First-principles data

Within PET-OMat-S (machine-learned potential), Na₆LiAgS₄ in C2/m, No. 12 (remark: without LO-TO splitting) is found to have a highest zone-center phonon frequency of 500 cm-1.
ordered HgS₀.₅Se₀.₅ in P3m1, No. 156 was studied in Stillinger-Weber (force field), where its energy relative to the Cm order equals 1.457 meV/atom.
Within LDA, GeCO₄ in F-43m, No. 216 is found to have a computed band gap of 3.83 eV.
CoPt7Ni6 in C2/m (+0.5% uniaxial strain along [001]) was studied in MACE-MPA-0 (machine-learned potential), where its energy relative to the unstrained cell equals 0.206 meV/atom and its uniaxial stress, positive in tension equals 0.986 GPa.
Within GGA-PBEsol, HfTaC₂ in P4/mmm, No. 123 is found to have a lowest optical phonon at the zone centre (negative if imaginary) of 162.7 cm⁻¹.
Ta₂WMoS₈ in Cm, No. 8 was studied in PBE+D3(BJ), where its shortest distance from W to its first shell of neighbours equals 2.416 Å and its longest distance from W to its first shell of neighbours equals 2.421 Å.
Ba₂SrTi₃O₉ in P3m1, No. 156 (+1% uniaxial deformation along [1-100]) was studied in GGA-PBE, where its energy relative to the unstrained cell equals 0.289 meV/atom and its uniaxial stress, positive in tension equals 0.805 GPa.
Sc₂InN₃ in P-3m1, No. 164 was studied in LDA, where its hole mass (harmonic mean over directions) equals 0.391 m_e.
Within MACE-MPA-0 (machine-learned potential), ScBiAl₂O₆ in P4/mmm, No. 123 is found to have a shear modulus (Hill average) of 104.2 GPa, a Young's modulus (Hill average) of 265.2 GPa, an elastic constant C11 of 309.6 GPa, an elastic constant C12 of 141.2 GPa, an elastic constant C13 of 129.8 GPa and an elastic constant C33 of 326.9 GPa.
Within r²SCAN, Ir₂PtPdSi₄ in Pm, No. 6 (+1.6% equibiaxial strain in (001), other strain components zero) is found to have a mean distance to the nearest neighbour of 2.419 Å, a shortest distance from Pt to its first shell of neighbours of 2.448 Å and a longest distance from Pt to its first shell of neighbours of 3.021 Å.
A nanosheet of SnSb₂Te₄ (biaxially strained in plane by +1.5%) was studied in revPBE+D3, where its ionization energy equals 4.75 eV.
Within GGA-PBEsol, L21 MnCo₂Ga is found to have a density of 8.904 g/cm³, a mean distance to the nearest neighbour of 2.449 Å, a lattice constant a of 5.656 Å and a mean distance from the Ga site to its 8 nearest neighbours of 2.449 Å. When it is measured, a = 5.77 Å (L21, 298 K).
Li₂CdSnS₄ in Pmn2₁, No. 31 (+3% equibiaxial strain in (010), other strain components zero) was studied in GGA-PBEsol, where its mean electron effective mass equals 0.25 m_e.
Within PBE+D3, LiAgH₂ in R-3m, No. 166 is found to have a formation energy of -0.11 eV/atom.
In₂GaAlP₄ in P3m1, No. 156 was studied in GGA-PBE, where its density equals 3.963 g/cm³, its mean distance to the nearest neighbour equals 2.449 Å, its lattice constant a equals 4.041 Å, its lattice constant c equals 13.34 Å and its mean distance from the P site to its 4 nearest neighbours equals 2.485 Å.
Within GGA-PBE, SrPbTi₂O₆ in Fm-3m, No. 225 is found to have a bulk modulus of 172 GPa.
cubic SrTiO₃ in Pm-3m, No. 221 was studied in LDA, where its mean electron effective mass equals 0.52 m_e. In the lab, SrTiO3 (Pm-3m) shows an electron mass of 1.5 mₑ (a cyclotron mass, at a low temperature, by quantum oscillations, on electron-doped single crystals).
Within LDA, AgLiTa₂S₆ in Cmmm, No. 65 (external pressure of 6 GPa) is found to have a density of states within about 0.2 eV of the Fermi level of 0.217 states/eV per atom.
SbAlPAs in P3m1, No. 156 was studied in PET-OMAD-S (machine-learned potential), where its lowest optical phonon at the zone centre (negative if imaginary) equals 48.93 cm⁻¹.
Within PET-OMat-S (machine-learned potential), ordered ZnS₀.₅Se₀.₅ in P3m1, No. 156 is found to have a lowest optical phonon at the zone centre (negative if imaginary) of 62.30 cm⁻¹.
Cd₂HgTe₃ in Imm2, No. 44 was studied in GGA-PBE, where its formation energy equals -0.36 eV/atom.
Within GGA-PBEsol, AsGe₂BiSe₅ in P3m1, No. 156 (remark: doubtful: it includes the strain energy of another functional's geometry) is found to have a formation energy of -0.24 eV/atom.
Within GGA-PBEsol, Na₂SnPbI₆ in P4/m, No. 83 is found to have a volume of 43.1 Å³/atom.
Within HSE06@PBE, HfWO₅ in I4mm, No. 107 (external pressure of 2.5 GPa) is found to have a computed smallest direct gap of 3.310 eV.